Simulation summary

## KLi6BiO6 [R-3m]
HSE results
volume: 10.5 Å³ per atom
measured: volume = 10.65 Å³/atom (293 K, diffraction)

## CaTa2O6 [P-3]
r²SCAN results
volume: 13.3 Å³ per atom
measured: CaTa2O6 (Pnma): volume = 12.41 Å³/atom (diffraction)

## cubic ScMgAuZn intermetallic [F-43m]
r²SCAN results
volume: 17.9 Å³ per atom

## hexagonal Ba<sub>6</sub>RhBi<sub>2</sub> intermetallic [P-62m]
r2SCAN+rVV10 results
volume: 39.5 Å³ per atom

## monoclinic scandium hafnium selenide (Sc<sub>3</sub>HfSe<sub>5</sub>) [Cm]
r2SCAN+rVV10 results
volume: 21.6 Å³ per atom

## OsBeGe [Fdd2]
r²SCAN results
volume: 12.2 Å³ per atom

## delafossite AgRhO<sub>2</sub>
r²SCAN results
volume: 12.8 Å³ per atom

## cubic MgZr<sub>2</sub>Tl intermetallic [Fm-3m]
r²SCAN results
volume: 22.1 Å³ per atom

## monoclinic lithium tetrachloroaluminate (LiAlCl<sub>4</sub>) [Pc]
r2SCAN+rVV10 results
volume: 24.8 Å³ per atom
measured: LiAlCl4 (P21/c): volume = 24.63 Å³/atom (diffraction)

## spinel cobalt(II,III) oxide
r2SCAN+U results
volume: 9.4 Å³ per atom
measured: volume = 9.43 Å³/atom (296 K, diffraction)

## CsTl(NO3)2 [P-6m2]
r²SCAN results
volume: 18.2 Å³ per atom

## tetragonal Ca<sub>2</sub>MgTl<sub>3</sub> intermetallic [P4/mmm]
GGA-PBE results
volume: 28.0 Å³ per atom

## rhombohedral Sn<sub>2</sub>SeBr<sub>2</sub> [R-3m]
HSE06+D3 results
volume: 30.0 Å³ per atom

## B3 beryllium sulfide
HSE results
volume: 14.3 Å³ per atom

## rhombohedral lithium hexafluoroaluminate (Li<sub>3</sub>AlF<sub>6</sub>) [R3]
GGA-PBEsol results
volume: 9.3 Å³ per atom

## orthorhombic thallium tin fluoride (Tl<sub>2</sub>SnF<sub>4</sub>) [Fmm2]
vdW-DF-cx results
volume: 20.3 Å³ per atom

## tetragonal yttrium disilicide (YSi<sub>2</sub>) [P4<sub>2</sub>/mmc]
r2SCAN+rVV10 results
volume: 19.0 Å³ per atom
measured: YSi2 (P6/mmm): volume = 17.53 Å³/atom (diffraction)

## trigonal sodium gallium germanide (NaGa<sub>2</sub>Ge<sub>2</sub>) [P-3m1]
GGA-PBE results
volume: 23.1 Å³ per atom

## monoclinic potassium copper telluride (KCu<sub>3</sub>Te<sub>2</sub>) [C2/m]
r²SCAN results
volume: 23.6 Å³ per atom
measured: volume = 23.66 Å³/atom (diffraction)

## tetragonal lithium magnesium tin telluride (Li<sub>2</sub>MgSnTe<sub>4</sub>) [I-42m]
r2SCAN+rVV10 results
volume: 32.2 Å³ per atom

## cubic strontium lutetium rhenium hydride (SrLuReH<sub>6</sub>) [F-43m]
r²SCAN results
volume: 10.7 Å³ per atom

## orthorhombic TmZn<sub>3</sub> intermetallic [Pnma]
r²SCAN results
volume: 17.4 Å³ per atom

## orthorhombic CaNiAl<sub>2</sub> intermetallic [Cmcm]
r²SCAN results
volume: 18.6 Å³ per atom

## Sc2IrIn [Fm-3m]
r²SCAN results
volume: 19.1 Å³ per atom